Q: What does PET-OMat-S (machine-learned potential) give for TaV4W [F-43m] (remark: without LO-TO splitting)?
A: The highest phonon wavenumber at q = 0 (without LO–TO splitting) is 405 cm-1.

Q: What does GGA-PBEsol give for ordered Sn0.5Ge0.5O2 [I-4m2, tetragonal] (remark: without LO-TO splitting)?
A: The highest phonon wavenumber at q = 0 (without LO–TO splitting) is 782 cm-1.

Q: What does GGA-PBEsol give for CuAg2Mg [I4/mmm, tetragonal] (remark: without LO-TO splitting)?
A: The highest phonon wavenumber at q = 0 (without LO–TO splitting) is 271 cm-1.

Q: What does GGA-PBEsol give for AlB3P2As2 [P3m1] (+2% biaxial strain in the (0001) plane) (remark: without LO-TO splitting)?
A: The highest phonon wavenumber at q = 0 (without LO–TO splitting) is 729 cm-1.

Q: What does r²SCAN give for InHCl [I4/mmm, tetragonal] (remark: without LO-TO splitting)?
A: The highest phonon wavenumber at q = 0 (without LO–TO splitting) is 4372 cm-1.

Q: What does GGA-PBEsol give for ordered In0.2Sc0.2Al0.6N [R3m, rhombohedral] (ε = +2.4% along [0001], all other strain components zero) (remark: without LO-TO splitting)?
A: The highest phonon wavenumber at q = 0 (without LO–TO splitting) is 772 cm-1.

Task: estimate the HISS result for NiIrZrSi2 [I-4m2, tetragonal] (remark: without LO-TO splitting).
Answer: highest phonon wavenumber at q = 0 (without LO–TO splitting) 567 cm-1

Q: What does GGA-PBEsol give for ZnSrSeO5 [C2/c, monoclinic] (lattice parameters set to SrZnTeO5 values) (remark: without LO-TO splitting)?
A: The highest phonon wavenumber at q = 0 (without LO–TO splitting) is 616 cm-1.

Q: What does SevenNet-0 (machine-learned potential) give for ordered Mg0.8Zn0.2S [I-4m2, tetragonal] (remark: without LO-TO splitting)?
A: The highest phonon wavenumber at q = 0 (without LO–TO splitting) is 361 cm-1.

Task: estimate the GGA-PBEsol result for ordered Ga0.75Al0.25Sb0.25P0.75 [Pm, monoclinic] (remark: without LO-TO splitting).
Answer: highest phonon wavenumber at q = 0 (without LO–TO splitting) 403 cm-1

Task: estimate the r²SCAN result for B3GaAlSb5 [R3m, rhombohedral] (remark: without LO-TO splitting).
Answer: highest phonon wavenumber at q = 0 (without LO–TO splitting) 576 cm-1

Q: What does HSE give for ordered In0.5Al0.5Sb [R3m, rhombohedral] (ε = +1.6% along [11-20], all other strain components zero) (remark: without LO-TO splitting)?
A: The highest phonon wavenumber at q = 0 (without LO–TO splitting) is 319 cm-1.

Q: What does PET-OMat-S (machine-learned potential) give for ordered TiMo0.5W0.5Ge2Si2 [C222, orthorhombic] (remark: without LO-TO splitting)?
A: The highest phonon wavenumber at q = 0 (without LO–TO splitting) is 397 cm-1.

Q: What does PET-OMat-S+D3(BJ) (machine-learned potential) give for CdZn2Se2Te [P3m1] (remark: without LO-TO splitting)?
A: The highest phonon wavenumber at q = 0 (without LO–TO splitting) is 216 cm-1.

Task: estimate the GGA-PBEsol result for delafossite PdCoO2 [R-3m] (+1.5% uniaxial strain along [0001]) (remark: without LO-TO splitting).
Answer: highest phonon wavenumber at q = 0 (without LO–TO splitting) 660 cm-1
Experiment gives unstrained PdCoO2 (delafossite, R-3m) a highest zone-centre phonon of 730 cm⁻¹ (single crystal).

Task: estimate the PET-OMAD-S (machine-learned potential) result for ordered K2Te0.5Se0.5 [P4/mmm, tetragonal] (lattice parameters set to Rb4TeSe values) (remark: without LO-TO splitting).
Answer: highest phonon wavenumber at q = 0 (without LO–TO splitting) 129 cm-1

Q: What does GGA-PBEsol give for Al2ZrSr2BaO9 [P-3m1, trigonal] (remark: without LO-TO splitting)?
A: The highest phonon wavenumber at q = 0 (without LO–TO splitting) is 767 cm-1.

Task: estimate the GGA-PBEsol result for ScY2MgP [P4/mmm, tetragonal] (remark: without LO-TO splitting).
Answer: highest phonon wavenumber at q = 0 (without LO–TO splitting) 461 cm-1

Task: estimate the rVV10 result for ScGeTe3 [P-31m, trigonal] (lattice parameters set to ScSiTe3 values) (remark: without LO-TO splitting).
Answer: highest phonon wavenumber at q = 0 (without LO–TO splitting) 273 cm-1

Task: estimate the PET-OMAD-S (machine-learned potential) result for ordered In0.25Al0.75As0.5Sb0.5 [R3m, rhombohedral] (3 GPa) (remark: without LO-TO splitting).
Answer: highest phonon wavenumber at q = 0 (without LO–TO splitting) 369 cm-1

Q: What does HSE give for BiCu2LaO2Se2 [P4mm, tetragonal] (remark: without LO-TO splitting)?
A: The highest phonon wavenumber at q = 0 (without LO–TO splitting) is 442 cm-1.

Task: estimate the GGA-PBEsol result for LaCoSn5 [P4/mmm] (remark: without LO-TO splitting).
Answer: highest phonon wavenumber at q = 0 (without LO–TO splitting) 170 cm-1

Q: What does MACE-MPA-0 (machine-learned potential) give for MgSr2Ba [P4/mmm, tetragonal] (remark: without LO-TO splitting)?
A: The highest phonon wavenumber at q = 0 (without LO–TO splitting) is 152 cm-1.

Task: estimate the PET-OMat-S (machine-learned potential) result for GaAl4As4Bi [I-4m2, tetragonal] (remark: without LO-TO splitting).
Answer: highest phonon wavenumber at q = 0 (without LO–TO splitting) 365 cm-1

Q: What does r²SCAN give for Bi2SrO6 [P-31m, trigonal] (remark: without LO-TO splitting)?
A: The highest phonon wavenumber at q = 0 (without LO–TO splitting) is 575 cm-1.

Q: What does DFT-LDA give for ordered Hg0.5Zn0.5Te [I-42d, tetragonal] (4.5 GPa) (remark: without LO-TO splitting)?
A: The highest phonon wavenumber at q = 0 (without LO–TO splitting) is 224 cm-1.

Task: estimate the SG4 result for ordered ScIn0.5Ga0.5O3 [P-3m1, trigonal] (ε = -3% along [0001], all other strain components zero) (remark: without LO-TO splitting).
Answer: highest phonon wavenumber at q = 0 (without LO–TO splitting) 676 cm-1

Q: What does PET-MAD-S 1.6 (machine-learned potential) give for TlGaMgSe2Te2 [C2, monoclinic] (remark: without LO-TO splitting)?
A: The highest phonon wavenumber at q = 0 (without LO–TO splitting) is 265 cm-1.

Q: What does GGA-PBEsol give for Ir4PtNb [F-43m, cubic] (remark: without LO-TO splitting)?
A: The highest phonon wavenumber at q = 0 (without LO–TO splitting) is 312 cm-1.

Q: What does GGA-PBEsol give for Au5Pt [C2/m, monoclinic] (8 GPa) (remark: without LO-TO splitting)?
A: The highest phonon wavenumber at q = 0 (without LO–TO splitting) is 181 cm-1.

Task: estimate the r²SCAN result for NbRb3SeTe3 [R3m, rhombohedral] (-2.4% biaxial strain parallel to (0001)) (remark: without LO-TO splitting).
Answer: highest phonon wavenumber at q = 0 (without LO–TO splitting) 315 cm-1

Q: What does HSE give for SrCa3Zn2 [P4mm] (remark: without LO-TO splitting)?
A: The highest phonon wavenumber at q = 0 (without LO–TO splitting) is 161 cm-1.